crystal & space group & case & method & atomic volume [Å³ per atom] & experimental value \\
\hline
MoMn$_4$BP & Cmc2$_1$ & - & PBE & 11.1 & - \\
beta-Ge3N4 & P63/m & - & PBE & 13.0 & - \\
In$_3$GaTe$_2$Se$_2$ & P3m1 & biaxial ε$_∥$ = +1.6%, (0001) plane & r²SCAN+D3(BJ) & 32.1 & - \\
In$_3$Al$_5$N$_8$ & P3m1 & +4.5% [0001] uniaxial strain & PET-OMAD-S (machine-learned potential) & 12.6 & - \\
cubic SrTiO3 & Pm-3m & started as Pm-3m & AM05 & 11.9 & volume = 11.91 Å³/atom (diffraction) \\
TaOS & Cmmm & under 2 GPa pressure & PBE & 15.4 & - \\
VTiO3 & Pm-3m & at 4 GPa & PBEsol & 10.7 & - \\
SbAlPAs & P3m1 & - & PBEsol & 26.8 & - \\
TiMo & Cmmm & +3% [001] uniaxial strain & LDA & 15.1 & - \\
NbWS4 & P-6m2 & - & LDA & 17.6 & - \\
monoclinic scandium(III) oxide & - & +3% [001] uniaxial strain & MACE-MPA-0 (machine-learned potential) & 11.6 & unstrained Sc2O3 (Ia-3): volume = 11.92 Å³/atom (diffraction) \\
BaPbNb$_2$O$_6$ & P4/mmm & under 10 GPa pressure & r2SCAN & 12.9 & - \\
Sn & P63/mmc & - & GFN1-xTB (tight binding) & 34.5 & Sn (I41/amd): volume = 27.06 Å³/atom (298 K, diffraction) \\
SnGe & P6$_3$mc & -2.4% [0001] uniaxial strain & MACE-MPA-0 (machine-learned potential) & 28.3 & - \\
Ba$_2$HfO$_4$ & I4/mmm & - & CHGNet 0.3.0 (machine-learned potential) & 17.2 & - \\
Ba3Ti2ZrO9 & Cmmm & -1.6% biaxial strain in the (001) plane & r2SCAN & 13.2 & - \\